Calculated properties

With AM05, we obtain for a neutral vacant Bi site (VBi) in lithium bismuthate (R3̄) (periodic cell with 40 atoms) a total spin moment per cell of 5.002 μ_B and a maximum site-projected spin moment of 0.620 μ_B.

Calculations on the (112̄0) surface of Zn₃Mg₂S₃Se₂ (R3m) (3.9 Å slab) with PBEsol yield an ionization energy of 6.28 eV.

Calculations on a Mg-on-Ga substitution (MgGa) in AlGaNP (R3m) (14.3% Mg doping) with HSE06 (remark: doubtful) yield a total spin moment per cell of 0.002 μ_B and a maximum site-projected spin moment of 0.000 μ_B.

Calculations on a neutral Ba interstitial in BaSr3 (Fm-3m) (32-atom cell) with r2SCAN+SOC yield an electronic DOS in a window of about ±0.4 eV centered on the Fermi energy of 1.353 states/eV per atom.

With LDA, we obtain for a neutral H interstitial in Ti2Ge2SeS (P4mm) (24-atom cell, from the pure elements) a defect formation enthalpy ΔH_f of 1.02 eV.

With PBEsol+D3(BJ), we obtain for Ga₄SbAs₂P (P4̄2m) a volume per atom of 23.0 Å³/atom.

Calculations on a freestanding sheet of ReVSeS₃ with HSE06 (remark: doubtful) yield a conduction band minimum below the vacuum level of 4.16 eV.

With MACE-MPA-0 (machine-learned potential), we obtain for CrMo5Si2 (P-4m2) a ΔE_f of -0.29 eV/atom.

Calculations on a neutral vacant Se site (VSe) (site 5 of 7) in Te₂Se₇ (P1) (periodic cell with 36 atoms) with PBEsol (remark: doubtful) yield a theoretical energy gap between occupied and unoccupied states of 0.000 eV.

Calculations on a Cd-on-Al substitution (CdAl) (next to 8 Al and 4 W) in Al₅CoW₂ (P4/mmm) (on 1 of 20 sublattice sites) with PBEsol yield a unit cell dimension a of 3.759 Å, a cell length c of 8.176 Å, an average nearest-neighbor distance at the 12-coordinate dopant site of 2.825 Å and a relative change in mean atomic volume of 1.223 %.

With r2SCAN, we obtain for a neutral vacant Ti site (VTi) in a sheet of TiSTe (36-atom simulation cell, biaxially strained in-plane by +1%, relative to the pure elements) (remark: doubtful: it includes the strain energy of another functional's geometry) a defect formation enthalpy ΔH_f of 4.28 eV.

Calculations on the (101̄0) surface of aluminium nitride (8.1 Å slab) with PBEsol yield a theoretical E_g of 2.52 eV. Measurements on bulk AlN (hexagonal, P63mc) find a band gap of 6.0 eV.

With MACE-MPA-0 (machine-learned potential), we obtain for a neutral vacant O site (VO) (next to 1 Cd and 3 Zn) in ZnCdO₂ (R3m) (28-atom supercell, referenced to the pure elements) a defect formation enthalpy ΔH_f of 3.49 eV.

Calculations on Na4Mg4Sb3P (Cm) with r2SCAN yield a ΔE_f of -0.50 eV/atom.

With PBE, we obtain for the (001) surface of Ni3Sn2Sb2 (C2/m) (5.2 Å film) a surface energy σ of 0.41 J m⁻².

With LDA, we obtain for manganese(II) pyrovanadate (C2/m) a theoretical energy gap between occupied and unoccupied states of 0.024 eV.

With PBE, we obtain for CdZnGeS4 (Imma) a ΔE_f of -0.39 eV/atom.

With PBEsol, we obtain for the (111) surface of L12 Au₃Ni (Pm3̄m) (6.8 Å slab) an average distance from each atom to its closest neighbor of 2.729 Å, a slab thickness between the outermost nuclei of 4.645 Å and a shortest interatomic distance of 2.682 Å.

With optB88-vdW, we obtain for the (001) surface of MnP-type platinum monogermanide (Pnma) (12.1 Å slab) (remark: doubtful: it includes the strain energy of another functional's geometry) a surface energy σ of 1.19 J m⁻².

Calculations on a freestanding sheet of WNbS₂Se₂ (Cm) (1L) with PBE+D3(BJ) yield an electronic DOS in a window of about ±0.2 eV centered on the Fermi energy of 0.540 states/eV per atom.

Calculations on the (001) surface of C54 TiSi2 (Fddd) (4.3 Å film) with LDA yield a theoretical E_g of 0.00 eV. Experimentally, bulk TiSi2 (Fddd) has a band gap of 0 eV (a metal, no gap).

Calculations on potassium replacing rubidium in RbCdScN2 (Pmm2, #25) (substitution level 1/6) with r2SCAN yield a ΔE_sub of 0.00 eV.

Calculations on a freestanding sheet of gallium(II) selenide (P6̄m2) (4-layer stack) with PET-OMat-S+D3(BJ) (machine-learned potential) yield a cleavage energy E_cl of 0.30 J m⁻².

Calculations on a Te-on-P substitution (TeP) (next to 4 In) in AlIn₄P₅ (I4̄) (on 1 of 15 sublattice sites) with PBEsol yield a ΔE_sub of 1.01 eV.

Calculations on a P-on-N substitution (PN) (site 2 of 2) in NbTi₂CN₂ (Imm2) (25% P doping) with r2SCAN yield an electronic DOS in a window of about ±0.4 eV centered on the Fermi energy of 0.332 states/eV per atom.

Calculations on SnSi₂Ge₃ (Cm) with TPSS yield a theoretical maximum gap around the Fermi energy of 0.317 eV and a theoretical energy gap between occupied and unoccupied states of 0.317 eV.

Calculations on TiZrLaKO₆ (I4̄) with MS2 yield a volume per atom of 12.8 Å³/atom.

With LDA, we obtain for a freestanding sheet of WSeTe (P6₃mc) (3-layer stack) (remark: doubtful) a conduction band minimum below the vacuum level of 3.60 eV.

Calculations on neutral antisite Se on the Mo sublattice (SeMo) (next to 6 Se) in MoSeTe (P6̄m2) (24-atom supercell, referenced to the pure elements) with LDA (remark: doubtful: it includes the strain energy of another functional's geometry) yield a defect formation enthalpy ΔH_f of 4.23 eV.

Calculations on the (001) surface of AlSc₂N₃ (I4/mmm) (6.5 Å slab) with LDA yield an ionization energy of 3.37 eV.

With PBEsol, we obtain for the (010) surface of Ge₂SiN₄ (P2₁/m) (7.6 Å slab) a surface energy σ of 2.36 J m⁻².

With rVV10, we obtain for GeBi₂S₂Te₂ (R3m) a ΔE_f of -0.24 eV/atom.